SCAN run on AuLi₃ (space group Pm3̄m) finished: density of states N(E) averaged over approximately E_F ± 0.2 eV = 0.292 states/eV per atom
DD-PBE0 run on MgCdS₂ (space group R3m), (0001) in-plane biaxial strain of +1.5% finished: computed E_g (direct) = 3.226 eV
DFT (LDA) run on WMo (space group Fd-3m) finished: average volume per atom = 15.2 Å^3/atom
HSEsol run on SrRhGe₂Si (space group I4mm) finished: density of states N(E) averaged over approximately E_F ± 0.2 eV = 0.296 states/eV per atom
DFT (PBEsol) run on AgHgPTe₄ (space group Pc) finished: G_H = 15.58 GPa, modulus of elasticity (Hill average) = 41.40 GPa, Hill-averaged Poisson ratio = 0.329, polycrystalline longitudinal sound velocity = 2.972 km s⁻¹, v_t (polycrystal) = 1.501 km s⁻¹
DFT (r2SCAN) run on GaAl2N3 (space group P4/nmm) (remark: without LO-TO splitting) finished: maximum zone-center phonon frequency (no LO-TO splitting) = 830 cm-1
hybrid DFT (HSE06) run on germania (GeO₂) (space group Fddd) finished: computed band gap = 4.58 eV; vs observed: GeO2 (amorphous): optical gap = 5.63 eV
DFT (r2SCAN) run on Y₃CuO₆ (space group P1̄) finished: formation enthalpy = -3.08 eV per atom
SevenNet-0 (machine-learned potential) run on In3GaP3As (space group Amm2) finished: minimum optical phonon frequency ω_min at the Γ point (imaginary modes negative) = 61.15 cm-1
N12 run on CoIn₂ (space group I4/mcm) finished: computed band gap = 0.00 eV
hybrid DFT (HSE06) run on Ca2CuO3 (space group Immm), +2% biaxial strain in the (100) plane, other dimensions held finished: computed band gap = 0.00 eV; vs observed: unstrained Ca2CuO3 (Immm): band gap = 1.7 eV (electron spectroscopy)
DFT (r2SCAN) run on Al₈Ga (space group I4/mmm) finished: density of states N(E) averaged over approximately E_F ± 0.2 eV = 0.379 states/eV per atom
r²SCAN+D3(BJ)-ATM run on Li₃Sc₃Ag₃Al₂Ga (space group Imm2), (001) in-plane biaxial strain of +0.5% (remark: doubtful: the gap is so narrow that the bands may be crossed or inverted) finished: computed E_g (direct) = 0.058 eV
PET-MAD-S 1.6 (machine-learned potential) run on Au₂CuSb₂Sn (space group R3m) finished: formation enthalpy = 0.06 eV per atom
SG4 run on sodium tetraiodoaluminate (NaAlI₄) (space group I4̄) (remark: doubtful: it relaxed to a cell whose proportions differ from the given one's by over 8%) finished: average volume per atom = 49.2 Å^3/atom; vs observed: NaAlI4 (Pnma): volume = 41.29 Å³/atom (diffraction)
hybrid DFT (HSE06) run on Zn₇Se₄S₂Te (space group Cm) finished: computed band gap = 1.86 eV